Calculated properties

Crystal & Space group & Case & Method & Remark & Result & measured \\
\hline
C15 Cr$_{2}$Ta & - & Bi substituting for Cr, 1 in 16 & OFR2 & - & density of states within about 0.4 eV of the Fermi energy 0.931 states/eV per atom & - \\
LaHCl$_{2}$ & R3m, no. 160 & neutral vacant La site, 28-atom cell & N12 & - & net spin magnetisation per cell 1.001 Bohr magnetons & - \\
Co2AlSi & P21 & - & r²SCAN & - & density of states within about 0.4 eV of the Fermi energy 0.370 states/eV per atom; spin polarisation in the vicinity of the Fermi level -22.55 %; largest on-site spin moment 0.649 Bohr magnetons; enthalpy of mixing ΔH$_{mix}$ from the P213 end members CoSi and CoAl -76.08 meV atom⁻¹ & - \\
InLaOSe$_{2}$ & P4/nmm, no. 129 & (100) slab, 6.1 Å film & GGA-PBEsol & - & CBM depth below vacuum 3.50 eV & - \\
orthorhombic yttrium indium oxide & - & - & GGA-PBEsol & without LO-TO splitting & highest Γ-point phonon frequency 613 1/cm & YInO3 (P63cm): highest zone-centre phonon = 611 cm⁻¹ (powder, 295 K, Raman) \\
Na$_{2}$FrP & Pmmn, no. 59 & (100) slab, 7.4 Å film & r2SCAN+D4 & doubtful: the gap is so narrow that the bands may be crossed or inverted & computed band gap E$_{g}$ 0.06 eV & - \\
NiPt$_{5}$GeSi$_{2}$ & I$\bar{4}$m2, no. 119 & (100) slab, 7.8 Å film & vdW-DF2 & - & WF 5.24 eV & - \\
Sc$_{2}$YN$_{3}$ & P4/nmm, no. 129 & (100) slab, 9.8 Å film & HSE & - & computed minimum direct band gap 1.499 eV & - \\
AlB2-type CrB2 & P6/mmm & Be substituting for Cr, 1 in 8 & r²SCAN & - & density of states within about 0.4 eV of the Fermi energy 0.348 states/eV per atom; spin polarisation in the vicinity of the Fermi level 45.15 %; net spin magnetisation per cell 12.39 Bohr magnetons; largest on-site spin moment 1.978 Bohr magnetons & - \\
1:2 ordered perovskite barium cobalt tantalate & - & neutral vacant O site (next to 2 Ta), 30-atom cell & GGA-PBEsol & - & mean outward displacement of first-shell atoms from the defect site 0.091 Å; maximum change in position of a host atom 0.107 Å & - \\
Co$_{2}$Mn$_{3}$ & - & (001)-cut slab, about 9 Å thick ({11-21} on the underlying hexagonal axes) & GGA-PBEsol & doubtful & density of states within about 0.2 eV of the Fermi energy 1.346 states/eV per atom; spin polarisation in the vicinity of the Fermi level -5.37 %; largest on-site spin moment 3.190 Bohr magnetons & - \\
Rh$_{3}$Mn$_{2}$Ge & Cmmm, no. 65 & (010) slab, 19.2 Å film & HSE & - & magnetic moment per atom 1.61 μB per atom & - \\